Compound; Symmetry; Case; measured; Functional; Result
orthorhombic BaLaCuSe₃; Cmcm; -; -; WC; theoretical smallest direct gap 1.446 eV
scheelite-type strontium tungstate; -; +0.75% uniaxial strain parallel to [110]; -; HSE06; theoretical smallest direct gap 6.054 eV
rhombohedral RaB₂H₆; R3m; -; -; DD-RSH-CAM; theoretical smallest direct gap 6.521 eV
monoclinic cadmium stannate (Cd₂SnO₄); C2/m; -; -; PBEsol; theoretical smallest direct gap 0.688 eV
CuAlSe2; P42/m; -; CuAlSe2 (chalcopyrite, I-42d): band gap = 2.71 eV; DD-PBE0+SOC; theoretical smallest direct gap 4.443 eV
tetragonal K₂PF₅; I4mm; -; -; DD-RSH-CAM; theoretical smallest direct gap 9.695 eV
tetragonal AlBN₂; P4̄m2; -; -; HSE06; theoretical smallest direct gap 4.402 eV
lonsdaleite silicon; -; biaxially strained by +0.75% in the (0001) plane; unstrained Si (phase not stated): smallest direct gap = 3.4 eV (4 K); CAM-B3LYP; "theoretical smallest direct gap 4.351 eV; E_strained − E_unstrained 1.574 meV atom⁻¹; mean in-plane stress σ∥ (positive = tensile) 1.863 GPa"
trigonal CaSn₂Te₃; P3̄m1; -; -; PBEsol; theoretical smallest direct gap 0.463 eV
tetragonal B₂NP; P4̄m2; -; -; r2SCAN+D3(BJ); theoretical smallest direct gap 1.582 eV
monoclinic CaBiSe₃; C2/m; -; -; HSE06; theoretical smallest direct gap 1.794 eV
GaVO4; Cmcm; -; -; r²SCAN; theoretical smallest direct gap 3.608 eV
beta-tellurium trioxide; -; biaxially strained by -0.8% in the (101̄0) plane; -; HSE06; theoretical smallest direct gap 3.069 eV
2H-WS2; P63/mmc; +2% uniaxial strain along [1-100], other dimensions held; unstrained WS2 (P63/mmc): smallest direct gap = 1.97 eV (spectroscopic ellipsometry); optB88-vdW; theoretical smallest direct gap 1.660 eV
trigonal MgBeZnSe₃; P3m1; -; -; r²SCAN; theoretical smallest direct gap 2.752 eV
cubic Fr₂AgGaF₆; Fm3̄m; biaxially strained by -1.5% in the (111) plane; -; mTASK; theoretical smallest direct gap 4.976 eV